{"compound": "cubic Na2S", "method": "SCAN", "volume [Å³/atom]": 22.5, "measured": "volume = 23.39 Å³/atom (diffraction)"}
{"compound": "Sn3Lu5", "space_group": "P63/mcm, No. 193", "method": "HSE06", "volume [Å³/atom]": 26.6}
{"compound": "Y2C electride", "space_group": "R-3m", "method": "BLYP", "volume [Å³/atom]": 23.7, "measured": "volume = 22.71 Å³/atom (diffraction)"}
{"compound": "Cu4KAsS4", "space_group": "P21, No. 4", "method": "SCAN", "volume [Å³/atom]": 19.2, "measured": "volume = 19.65 Å³/atom (293 K, diffraction)"}
{"compound": "chalcopyrite ZnSiAs2", "space_group": "I-42d", "method": "r²SCAN+rVV10", "volume [Å³/atom]": 21.2}
{"compound": "Ni3S2", "space_group": "R32, No. 155", "method": "MS2", "volume [Å³/atom]": 13.1, "measured": "volume = 13.50 Å³/atom (diffraction)"}
{"compound": "stannite SnCdCu2Se4", "method": "HSE06+D3", "volume [Å³/atom]": 23.7, "measured": "volume = 24.26 Å³/atom (diffraction)"}
{"compound": "Ga4Pb4GeS12", "space_group": "P-421c, No. 114", "method": "r²SCAN+rVV10", "volume [Å³/atom]": 23.4, "measured": "volume = 23.43 Å³/atom (293 K, diffraction)"}